Simulation summary

Within DFT (r2SCAN), LaIrS (P2$_1$3) is found to have a formation energy of -1.22 eV/atom.
BaLaH$_2$OCl (P4/nmm) was studied in r2SCAN+rVV10, where its formation energy equals -2.16 eV/atom.
WSi2O6 (C2/c) was studied in r2SCAN+U, where its formation energy equals -2.67 eV/atom.
Within DFT (r2SCAN), CaO (burnt lime) (P4/mmm) is found to have a formation energy of -3.14 eV/atom. Experimentally, CaO (Fm-3m) has a formation enthalpy of -635 kJ/mol (298 K, Kubaschewski thermochemical tables).
Hf$_3$NbFe$_4$Sn$_4$ (P-43m) was studied in DFT (r2SCAN), where its formation energy equals -0.12 eV/atom.
Within r2SCAN+rVV10, Ca$_3$Al$_2$As$_2$Se$_2$ (R-3m) is found to have a formation energy of -1.48 eV/atom.
Within DFT (r2SCAN), Bi$_6$TaO$_{12}$ (R-3) is found to have a formation energy of -1.58 eV/atom.
Within DFT (r2SCAN), LiMgOF (P-6m2) is found to have a formation energy of -2.97 eV/atom.
TcB3O8 (P212121) was studied in r2SCANh, where its formation energy equals -2.06 eV/atom.
YCoNi$_3$B (P6/mmm) was studied in DFT (r2SCAN), where its formation energy equals -0.37 eV/atom.
TlLaO$_2$ (R-3m) was studied in r2SCAN+rVV10, where its formation energy equals -2.48 eV/atom.
MgSnAs2 (P-4m2) was studied in r2SCANh, where its formation energy equals -0.41 eV/atom.
Within DFT-PBEsol, TlSnNb$_2$S$_4$ (P-3m1) is found to have a formation energy of -0.94 eV/atom.
Within DFT (r2SCAN), TiNb$_3$O$_4$ (I4/mmm) is found to have a formation energy of -2.37 eV/atom.
Within DFT (r2SCAN), MnBe (Pm-3m) is found to have a formation energy of -0.14 eV/atom.
Within HSEsol, LuHfTaO$_6$ (P2$_1$2$_1$2$_1$) is found to have a formation energy of -3.50 eV/atom.